Simulation summary

Task: estimate the r²SCAN's gap plus its shift to 300 K, by r²SCAN's harmonic phonons, and in part a learned potential's expansion of a structure that it relaxed and DFT didn't result for calcite-type GaBO3 [R-3c] (single point on the r2SCAN geometry).
Answer: computed E_g 4.1 eV

Q: What does r²SCAN+rVV10 give for Tl2SnS3 [C2/m]?
A: The computed minimum direct band gap is 1.11 eV.
In the lab, Tl2SnS3 (C2/m) shows a band gap of 1.44 eV (monoclinic).

Task: estimate the HSEsol result for matlockite-type BaClF [P4/nmm].
Answer: C33 69.3 GPa, C44 21.6 GPa and C66 25.3 GPa
Experimentally, it has a C33 of 65.6 GPa (sound velocities), a C44 of 20.4 GPa (sound velocities) and a C66 of 23.8 GPa (sound velocities).

Q: What does LC-ωPBE give for Ba2YGaTe5 [Cmc2_1] (at the r2SCAN+rVV10 geometry)?
A: The computed E_g is 5.2 eV.
In the lab, it shows a band gap of 1.08 eV (powder, diffuse reflectance).